Computed values

Au$_2$In (P6$_3$/mmc) | PW91 (remark: doubtful: it includes the strain energy of another functional's geometry) | formation energy: -0.11 eV per atom
CuPbO2 (P4mm), at 3 GPa | PBE+U | volume: 14.2 Å³ per atom
HI$_2$MgNa (P2/m) | DFT (PBEsol) | electron effective mass: 0.48 electron masses
HfO$_6$SiZr (P2), at 1.5 GPa | HSE06@PBE | calculated band gap: 6.32 eV
AlCMn$_3$ (Pm-3m) | DFT (PBEsol) | density of states within about 0.2 eV of the Fermi level: 0.726 states/eV per atom | spin polarisation near the Fermi level: -37.91 % | largest spin moment on one atom: 1.104 μB; vs experiment: ordered moment 1.25 μB (perovskite type, for Mn)
AsCuIP (Pmm2) | r2SCAN+rVV10 (remark: doubtful: it includes the strain energy of another functional's geometry) | formation energy: 0.36 eV per atom
Mo$_2$N$_4$WZr (P2/m) | rSCAN | density of states within about 0.2 eV of the Fermi level: 0.448 states/eV per atom
smithsonite (zinc carbonate) (R-3c), at 10 GPa | DFT (PBE) | volume: 9.1 Å³ per atom; vs experiment: ZnCO3 (R-3c) at ambient pressure: volume 9.39 Å³/atom (diffraction)